| Compound | Symmetry | experiment | Theory | Remark | Result |
|---|---|---|---|---|---|
| CoLiF₄ | I4₁md | CoLiF4 (P21/c): ordered moment 3.62 μB (for Co, 2 K, neutron powder diffraction) | r2SCAN+U | - | site magnetic moment (max.) 3.10 μ_B; μ_0M_s 0.00 T; energy by which FM order is favored over the best competing order -34 meV per magnetic atom |
| PuAsSe | P4/nmm | - | DFT-r2SCAN | - | site magnetic moment (max.) 4.76 μ_B; μ_0M_s 0.00 T; modulus of the electron spin polarization P(E_F) 0.0 %; energy by which FM order is favored over the best competing order -13 meV per magnetic atom |
| MnMgPF | P4/nmm | - | DFT-r2SCAN | - | site magnetic moment (max.) 3.60 μ_B; μ_0M_s 0.00 T; modulus of the electron spin polarization P(E_F) 0.0 %; energy by which FM order is favored over the best competing order -543 meV per magnetic atom |
| Fe₂LaSr₂O₇ | I4/mmm | - | DFT-r2SCAN | the magnetic order is undecided | site magnetic moment (max.) 3.40 μ_B; μ_0M_s 0.00 T; modulus of the electron spin polarization P(E_F) 0.0 % |
| AlV2O4 | Fd-3m | - | DFT-PBE | - | site magnetic moment (max.) 1.63 μ_B; μ_0M_s 0.00 T; modulus of the electron spin polarization P(E_F) 0.0 %; energy by which FM order is favored over the best competing order -254 meV per magnetic atom |
| CuMnS2 | Pna21 | - | DFT-PBE | - | site magnetic moment (max.) 3.58 μ_B; μ_0M_s 0.62 T; modulus of the electron spin polarization P(E_F) 100 %; energy by which FM order is favored over the best competing order 23 meV per magnetic atom |
| Mo₂ThCaO₆ | Pmn2₁ | - | DFT-r2SCAN | - | site magnetic moment (max.) 1.46 μ_B; μ_0M_s 0.00 T; energy by which FM order is favored over the best competing order -184 meV per magnetic atom |
| Mo₂TlF₇ | Fm-3m | - | DFT-HSE06 | - | site magnetic moment (max.) 1.74 μ_B; μ_0M_s 0.00 T; energy by which FM order is favored over the best competing order -124 meV per magnetic atom |
| NiYLaO₄ | Cmc2₁ | - | DFT-r2SCAN | - | site magnetic moment (max.) 1.52 μ_B; μ_0M_s 0.00 T; energy by which FM order is favored over the best competing order -163 meV per magnetic atom |
| Fe₃MnW₂ | P6₃/mmc | - | DFT-r2SCAN | - | site magnetic moment (max.) 2.97 μ_B; μ_0M_s 0.33 T; modulus of the electron spin polarization P(E_F) 21 %; energy by which FM order is favored over the best competing order -58 meV per magnetic atom |
| Os₂RaO₆ | P4₁2₁2 | - | DFT-r2SCAN | - | site magnetic moment (max.) 1.04 μ_B; μ_0M_s 0.00 T; energy by which FM order is favored over the best competing order -201 meV per magnetic atom |
| CrNa₂F₄ | P2₁/c | - | r2SCAN+rVV10 | - | site magnetic moment (max.) 3.06 μ_B; μ_0M_s 0.54 T; energy by which FM order is favored over the best competing order 1 meV per magnetic atom |
| Fe₂MgO₄ | Cmcm | Fe2MgO4 (spinel, Fd-3m): ordered moment 3.89 μB (for Fe, Fe3+ on tetrahedral A site, 14 mol% Mg on A sites, neutron diffraction), saturation magnetisation 0.138 T (298 K) | r2SCAN+U | - | site magnetic moment (max.) 3.90 μ_B; μ_0M_s 0.00 T; energy by which FM order is favored over the best competing order -105 meV per magnetic atom |
| FeLi₃F₆ | R3 | - | r2SCAN+U | the magnetic order is undecided | site magnetic moment (max.) 4.07 μ_B; μ_0M_s 0.00 T; energy by which FM order is favored over the best competing order 0.0 meV per magnetic atom |
| Fe₂LiF₆ | Cmmm | - | r2SCAN+U | - | site magnetic moment (max.) 4.08 μ_B; μ_0M_s 0.46 T; energy by which FM order is favored over the best competing order -41 meV per magnetic atom |
| antiperovskite Co3SnC | Pm-3m | - | DFT-PBEsol | - | site magnetic moment (max.) 0.47 μ_B; μ_0M_s 0.31 T; modulus of the electron spin polarization P(E_F) 19 %; energy by which FM order is favored over the best competing order 11 meV per magnetic atom |
| CrAgCs₂Cl₆ | R-3m | - | DFT-r2SCAN | - | site magnetic moment (max.) 2.77 μ_B; μ_0M_s 0.00 T; energy by which FM order is favored over the best competing order -1 meV per magnetic atom |
| Ru₃CrY₂ | P6₃/mmc | - | DFT-r2SCAN | - | site magnetic moment (max.) 2.89 μ_B; μ_0M_s 0.00 T; modulus of the electron spin polarization P(E_F) 0.0 %; energy by which FM order is favored over the best competing order -36 meV per magnetic atom |
| CrFe₄O₈ | R3m | - | r2SCAN+U | - | site magnetic moment (max.) 3.91 μ_B; μ_0M_s 0.66 T; energy by which FM order is favored over the best competing order -222 meV per magnetic atom |
| CoBrCl | Pmn2₁ | - | DFT-r2SCAN | - | site magnetic moment (max.) 2.55 μ_B; μ_0M_s 0.00 T; energy by which FM order is favored over the best competing order -51 meV per magnetic atom |
| PtRhMn₂ | I4/mmm | - | DFT-r2SCAN | - | site magnetic moment (max.) 3.91 μ_B; μ_0M_s 0.00 T; modulus of the electron spin polarization P(E_F) 0.0 %; energy by which FM order is favored over the best competing order -12 meV per magnetic atom |
| FeV₂B₂ | P4/mbm | - | DFT-r2SCAN | - | site magnetic moment (max.) 2.12 μ_B; μ_0M_s 0.00 T; modulus of the electron spin polarization P(E_F) 0.0 %; energy by which FM order is favored over the best competing order -44 meV per magnetic atom |
| Mn2FeF6 | P42/mnm | - | r2SCAN+U | - | site magnetic moment (max.) 4.24 μ_B; μ_0M_s 0.00 T; energy by which FM order is favored over the best competing order -20 meV per magnetic atom |
| CuBiGdO₄ | Cmcm | - | DFT-r2SCAN | - | site magnetic moment (max.) 6.87 μ_B; μ_0M_s 0.00 T; energy by which FM order is favored over the best competing order -48.1 meV per magnetic atom |